Task: estimate the DFT-r2SCAN result for a Ga atom (bonded to 4 O; 3.30 Å from the defect) at an O vacancy (charge +2; the missing O was bonded to 2 In and 1 Ga; nearest metals Ga at 2.1 Å, In at 2.5 Å, In at 2.5 Å, Ga at 2.6 Å and Ga at 3.3 Å) in InGaZnO₄ in the amorphous phase (remark: not checked against measurements; a learned potential made the glass; without the cell's charged background, about 0.2 eV higher per unit of positive charge; with the core hole its sign may differ).
Answer: ΔEB(Ga 1s, initial state) with respect to the pristine-film Ga average 0.16 eV and Ga 1s BE shift (initial state only, same atom, defective minus pristine) 0.08 eV

Q: What does optB88-vdW//rev-vdW-DF2 give for SiIOC(CH₃)(CHC(CH₃)(O))(ads) on IrSi(011) with Si surface termination (axis convention b < a < c) (remark: the same calculation in rev-vdW-DF2 missed its lab check)?
A: The formation energy referenced to gas-phase CH₄, H₂O, SiH₄, HI and H₂ is 0.65 eV.

Task: estimate the DFT-PBEsol result for a 5-atom Mo cluster on bare θ-TaN(0001), ending in Ta (unreacted with the surface) (remark: the same calculation in r2SCAN+rVV10 missed its lab check).
Answer: energy of the heaped or upright form less the flat-lying form 1.36 eV

Task: estimate the B2GP-PLYP-D3(BJ)//ωB97X-D3(BJ) result for gaseous As(NH2)3 (name: triaminoarsine) (remark: not checked against measurements).
Answer: vertical ionization energy 8.87 eV and adiabatic ionization potential 8.06 eV

Q: What does a collision-limit estimate on r²SCAN-D4//PBE0-D3(BJ) give for the gas-phase reaction TiCp2F2 → TiCp2F + F (remark: not checked against measurements)?
A: The common logarithm of an upper bound on the high-pressure-limit rate constant in s⁻¹ at 200 °C is -35.3, the common logarithm of an upper bound on the high-pressure-limit rate constant in s⁻¹ at 300 °C is -26.0 and the common logarithm of an upper bound on the high-pressure-limit rate constant in s⁻¹ at 400 °C is -19.5.

Task: estimate the transition-state theory on HSE06-D3(BJ)//r²SCAN+rVV10 result for the reaction C5H7O2* + H* → Hacac at a full inhibitor layer of acetylacetone (enol) (bound by Hacac + OH* → C5H7O2* + H2O; 3.3 per nm²) on amorphous HfO₂ film surface with an areal OH density of 6.7/nm² (1.19 nm² periodic slab model) (remark: r2SCAN+rVV10 missed its lab check on layers' densities and losses; one patch of a glass that a learned potential made; the loss may only thin the layer).
Answer: log10 of the net turnover frequency in s⁻¹ at 150 °C, neglecting competing reactions -10.6, log10 of the net turnover frequency in s⁻¹ at 250 °C, neglecting competing reactions -4.9, log10 of the net turnover frequency in s⁻¹ at 350 °C, neglecting competing reactions -1.0 and log10 of the net turnover frequency in s⁻¹ at 450 °C, neglecting competing reactions 1.7

Q: What does HSE06-D3(BJ)//r²SCAN+rVV10 give for the reaction O-H* + MoO2Cl2 → O-MoO2Cl* + HCl at a full inhibitor layer of trimethoxy(propyl)silane (bound by Si(nPr)(OMe)3 + H* → SiC5H13O2* + CH4O; 0.7 per nm²) on methyl-terminated amorphous SiO₂ with residual OH (2.8 Si-CH₃ and 1.4 OH per nm²), a model of SiOCH (1.45 nm² periodic slab model) (remark: not checked against measurements; one patch of a glass that a learned potential made; the slab may have a lower form)?
A: The transition-state energy referenced to the reactants at infinite separation is 0.48 eV, the energy barrier with respect to the adsorbed state is 1.03 eV, the energy of the adsorbed products relative to the separated reactants is -0.23 eV and the E(separated products) − E(separated reactants) is 0.16 eV.

Task: estimate the scalar-relativistic PBE0 result for the Hg–Pb pair (neutral atoms, isolated) (lowest electronic state found, relative to the separated-atom limit) (remark: not checked against measurements; lacks spin-orbit coupling, which matters here).
Answer: interatomic potential at 2 Å 5.420 eV, interatomic potential at 2.2 Å 1.859 eV, interatomic potential at 2.4 Å 0.354 eV, interatomic potential at 2.6 Å -0.230 eV and interatomic potential at 2.8 Å -0.406 eV

Task: estimate the r²SCAN-D4//ωB97X-D3(BJ) result for the gas-phase ion-pair formation e⁻ + SnMe3(SMe) → SnMe3⁺ + SMe⁻ + e⁻ (remark: not checked against measurements).
Answer: thermochemical threshold Eth(0 K) 7.64 eV

Q: What does rev-vdW-DF2 with HSE06 band edges give for N replacing Te (N_Te) in hexagonal molybdenum ditelluride (chemical potentials referenced to the elemental phases) (remark: not checked against measurements)?
A: The defect formation enthalpy with the Fermi energy at midgap is 0.86 eV and the favoured charge state with the Fermi energy at the middle of the band gap is -1 e.

Task: estimate the optB86b-vdW on r²SCAN geometries result for Ni migration by the vacancy mechanism in Ta4N3 (I4/mmm) (an ordered alloy, on Ta's site, paired with a vacancy of Ta) (remark: not checked against measurements; activation energies built on it missed their lab check).
Answer: activation energy for migration within the (001) plane 4.11 eV, upper bound on the migration barrier for three-dimensional diffusion 4.25 eV and highest saddle-point energy for solute jumps, relative to the most stable solute–vacancy pair 1.10 eV

Q: What does RPBE give for Co substituting for Si at the coincidence interface of B20 CoSi(001) with TiN(001) (TiN strained -2.4% and -2.4% to fit a 4:9 surface-cell match at 0°, antisite density one per 0.77 nm²) (remark: the same calculation in r2SCAN missed its lab check; an idealized interface, with no sites tried inside the TiN; the interface was relaxed in a higher electronic state; the host has moments that may be an artifact)?
A: The Rice–Wang ΔW_sep per antisite atom (TiN fracture surface, < 0 embrittling) is 4.11 eV.

Q: What does DFT-r2SCAN give for wurtzite ZnO with Mg on 50% of the cation sites ((0001) film at +3% biaxial strain, one quasi-random Zn24Mg24O48 cell) (remark: not checked against measurements)?
A: The lattice constant a is 3.352 Å and the unit-cell parameter c is 4.932 Å.

Q: What does optB88-vdW//r²SCAN+rVV10 give for the reaction [C2H3O2]* + Ru(EtCp)2 → EtCp* + [C2H3O2]Ru(EtCp)* (Ru(EtCp)2 = bis(ethylcyclopentadienyl)ruthenium) at a full inhibitor layer of acetic acid (bound by AcOH + OH* → C2H3O2* + H2O; 5.7 per nm²) on wurtzite CoO(0001) with 5.7 bridging OH per nm² (a model of cobalt's native oxide) (1.40 nm² cell) (remark: not checked against measurements; from a constrained structure, not a true saddle; this method nearly closes the oxide's gap)?
A: The transition-state energy referenced to the reactants at infinite separation is 3.50 eV and the energy barrier with respect to the adsorbed state is 4.33 eV.

Task: estimate the r²SCAN+rVV10 result for the etch step (*Si)2(*SiH)Si(NH2) + HF(g) → (*Si)2(*SiH)SiF + NH3(g) (HF replacing NH2) on Si(100)-(2×1), with one NH2 and one H on each dimer, and every NH2 on the same side of the row (1.18 nm² cell) (remark: this method missed its lab check on barriers).
Answer: reaction barrier measured from the adsorbed initial state 0.40 eV, ΔE‡ measured from the separated reactants -0.41 eV and backward activation energy Ea,b (adsorbed products as reference) 0.78 eV

Task: estimate the a collision-limit estimate on r²SCAN-D4//PBE0-D3(BJ) result for the gas-phase reaction BiH2(NHMe) → BiH2 + NHMe (remark: not checked against measurements).
Answer: common logarithm of an upper bound on the high-pressure-limit rate constant in s⁻¹ at 200 °C -0.5, common logarithm of an upper bound on the high-pressure-limit rate constant in s⁻¹ at 300 °C 2.8 and common logarithm of an upper bound on the high-pressure-limit rate constant in s⁻¹ at 400 °C 5.0

Q: What does ωB97M-V//ωB97X-D3(BJ) give for the gas-phase dissociative ionization e⁻ + SiF3(OMe) → SiF3⁺ + OCH3 + 2 e⁻ (remark: not checked against measurements)?
A: The thermochemical threshold Eth(0 K) is 14.39 eV.

Q: What does DFT-r2SCAN give for Cu2 In1 La2 (P4/mbm)?
A: The a is 7.849 Å and the c-axis length is 3.943 Å.
When Cu2 In1 La2 (P4/mbm) is measured, a = 7.808, c = 4.001 Å (diffraction).

Task: estimate the rev-vdW-DF2//r²SCAN+rVV10 result for the reaction Ru(EtCp)2 → C14H17Ru* + H* (by C-H scission; Ru(EtCp)2 = bis(ethylcyclopentadienyl)ruthenium) at a full inhibitor layer of acetic acid (bound by AcOH → C2H3O* + O* + ½ H2; 3.9 per nm²) on clean Mo(110) (1.54 nm² periodic slab model) (remark: not checked against measurements).
Answer: transition-state energy referenced to the reactants at infinite separation 0.94 eV, energy barrier with respect to the adsorbed state 1.82 eV, TS energy on the inhibited surface relative to that on the uninhibited surface, each at its best site 3.64 eV and energy of the adsorbed products relative to the separated reactants 0.08 eV

Q: What does binary-encounter-Bethe (BEB) theory on Hartree-Fock orbitals with an ωB97M-V threshold give for gaseous GeCl2 (name: germanium dichloride) (remark: not checked against measurements)?
A: The E(σ_max) for electron-impact ionization is 65 eV.

Task: estimate the ωB97M-V//ωB97X-D3(BJ) result for gaseous RuClBr2 (name: dibromochlororuthenium) (remark: a ground state's spin is unsure).
Answer: change in cation energy upon geometry optimization from the neutral structure -0.13 eV

Task: estimate the RPBE//rev-vdW-DF2 result for *COOH → *CO₂ + *H over Rh(111) (remark: not checked against measurements).
Answer: reaction energy with each species adsorbed separately -0.26 eV

Q: What does DFT-r2SCAN give for an O atom (bonded to 3 In and 1 Zn at 1.95 to 2.36 Å) in a-InGaZnO (In:Ga:Zn = 3:1:2) (undefected host, quenched structure no. 4) (remark: such values missed their lab check; a learned potential made the glass)?
A: The ¹⁷O NMR quadrupolar coupling parameter C_Q is 3.31 MHz and the asymmetry parameter of the nuclear quadrupole interaction is 0.52.

Q: What does r²SCAN + T-matrix and Boltzmann transport give for C on Sn's site in rutile SnO2 (P42/mnm) (neutral, C relaxed off the site, like an interstitial beside a vacancy, 1e20 defects/cm³) (remark: this method missed its lab check)?
A: The avg. phonon-defect relaxation rate 1/τ_def (f = 1.5 THz) is 7.9 ns⁻¹, the avg. phonon-defect relaxation rate 1/τ_def (f = 2 THz) is 32 ns⁻¹, the avg. phonon-defect relaxation rate 1/τ_def (f = 3 THz) is 160 ns⁻¹, the avg. phonon-defect relaxation rate 1/τ_def (f = 4 THz) is 140 ns⁻¹, the avg. phonon-defect relaxation rate 1/τ_def (f = 6 THz) is 200 ns⁻¹ and the avg. phonon-defect relaxation rate 1/τ_def (f = 8 THz) is 140 ns⁻¹.

Task: estimate the DFT-r2SCAN result for an O atom (bonded to 3 In at 2.05 to 2.17 Å) in a-InZnO (In:Zn = 5:1) (undefected host, quenched structure no. 2) (remark: such values missed their lab check; a learned potential made the glass).
Answer: ¹⁷O NMR quadrupolar coupling parameter C_Q 5.25 MHz and asymmetry parameter of the nuclear quadrupole interaction 0.67

Q: What does harmonic transition-state theory on RPBE//rev-vdW-DF2 give for SiCl* + H* → HCl* + Si* on an Si-terminated NbSi₂(10-12) slab?
A: The log10(kf/s⁻¹) at 200 °C, per site at unit coverages is -6.1, the log10(kf/s⁻¹) at 300 °C, per site at unit coverages is -2.8, the log10(kf/s⁻¹) at 400 °C, per site at unit coverages is -0.4 and the log10 of the backward rate constant in site⁻¹ s⁻¹ at 300 °C and unit coverages is 7.7.

Q: What does rev-vdW-DF2//r²SCAN+rVV10 give for the reaction Si3H8(g) → SiH(SiH3)2* + H* (dissociative adsorption) at the two atoms of one dimer (bare Ge and bare Ge) on otherwise H-covered Si(001)-2×1 (2.36 nm² cell) (remark: not checked against measurements)?
A: The ΔE_ads before reaction (negative if bound) is -0.51 eV and the reaction energy relative to the separated reactants is -1.81 eV.

Q: What does r²SCAN+rVV10 give for a single Ru adatom on Cu(111) with Ta in a quarter of its top layer (remark: the adatom is metastable, as it's lower once it enters or rearranges the surface; the added element's arrangement is assumed)?
A: The energy change when the adatom swaps with a surface atom is -1.536 eV.

Task: estimate the DFT-r2SCAN result for an O atom (bonded to 4 In; 2.94 Å from the defect) at interstitial H (charge +1; as a hydroxyl; nearest metals In at 2.6 Å, Ga at 2.6 Å, In at 2.7 Å, Ga at 2.7 Å and Ga at 3.0 Å) in amorphous In-Ga-Zn oxide (In:Ga:Zn = 2:2:1) (remark: not checked against measurements; a learned potential made the glass; without the cell's charged background, about 0.2 eV higher per unit of positive charge; with the core hole its sign may differ).
Answer: ΔEB(O 1s, initial state) with respect to the pristine-film O average 0.11 eV and O 1s BE shift (initial state only, same atom, defective minus pristine) 0.17 eV

Task: estimate the a mean-field microkinetic model on optB88-vdW//rev-vdW-DF2 (worse than guessing on published processes) result for the IrCp(CO)2/H₂O₂ thermal ALD process for Ir on Ir(111) (doses: 10 Pa for 2 s then 100 Pa for 10 s, with 5 s purges) (remark: this model missed its lab check; the precursor already loosens a ligand as it lands; the model has no sink for the precursor's carbon, so any that stays limits growth; no sign that the precursor is stable; near this end, the outcome rests on a by-product's vapour pressure, which is very unsure).
Answer: upper temperature limit of the ALD window (scanned from 50 to 400 °C) 400 °C

Q: What does PBEsol ΔSCF on r²SCAN+rVV10 geometries give for a Hf atom (bonded to 4 Cl, and to 3 Al of the surface) of intact adsorbed HfCl4 on clean Al(111) (at a coverage of 0.91/nm²) (remark: its lab check passed, but had no case like this; its calibration, in a metal, may not carry over; less sure for a transition metal in a compound)?
A: The binding energy of the Hf 4f7/2 photoemission line (zero at the Fermi level, calibrated using one measured line) is 15.68 eV.

Task: estimate the DFT-r2SCAN result for Mg on Si's site next to a vacancy of N in beta-Si3N4 (P63/m) (charge +1, Cs symmetry).
Answer: mean Mg–N distance (defect Mg to 3 N neighbours) 1.911 Å and net spin magnetic moment 0 μ_B